DFT results

Ti3SSe5 (P3m1, No. 156)
functional: r2SCAN+rVV10
remark: doubtful: it includes the strain energy of another functional's geometry
energy of formation: -1.3 eV/atom

ordered W0.5Mo0.5O3 (Pm, No. 6), +3.6% isotropic strain within the (001) plane
functional: PBE0@PBE
calculated band gap: 4.2 eV

GaSbP6 (R3m, No. 160)
functional: DFT (LDA)
density of states within about 0.2 eV of the Fermi level: 0.196 states/eV per atom

AuCu5Sn4Bi2 (Cm, No. 8), -0.75% isotropic strain within the (001) plane
functional: DFT-r2SCAN
longest distance from Au to its first shell of neighbours: 3.029 Å
strain normal to the (001) plane: 0.586 %

orthorhombic Ca2Ge, -1% isotropic strain within the (001) plane
functional: DFT-r2SCAN
lattice constant a: 7.581 Å
lattice constant b: 4.792 Å
lattice constant c: 9.085 Å
density: 3.075 g/cm³
mean distance to the nearest neighbour: 3.031 Å
shortest distance from Ge to its first shell of neighbours: 2.987 Å
measured: Ca2Ge (Pnma): a = 7.734, b = 4.834, c = 9.069 Å (diffraction, on the paper's own axes)

MnGa4 (Im-3m, No. 229), +2.4% isotropic strain within the (001) plane
functional: DFT-PBEsol
remark: doubtful
energy relative to the unstrained cell: 11.38 meV/atom

LiY2ZnIn2 (P-6m2, No. 187)
functional: PET-OMat-S (machine-learned potential)
energy of formation: -0.4 eV/atom

alpha-MoO3 (Pnma), +1.8% shear strain between [010] and [100]
functional: PBE0@PBE
calculated smallest direct gap: 4.950 eV
measured: MoO3 (orthorhombic alpha-MoO3, Pnma): smallest direct gap = 3.2 eV (nanostructure, diffuse reflectance spectroscopy)

MoTe2, sheet
functional: DFT-r2SCAN
electron affinity: 3.9 eV

Cu2Ni3SbO8 (R-3m)
functional: CHGNet 0.3.0 (machine-learned potential)
lowest optical phonon at the zone centre (negative if imaginary): 74.28 cm⁻¹

Ta2PdS6 (C2/m, No. 12), +3% strain along [010], no Poisson relaxation
functional: PBE+D3(BJ)
mean distance to the nearest neighbour: 2.408 Å
shortest distance from Ta to its first shell of neighbours: 2.493 Å
longest distance from Ta to its first shell of neighbours: 2.592 Å

HgMgSeTe (Pmm2)
functional: DFT-PBEsol
volume: 31 Å³/atom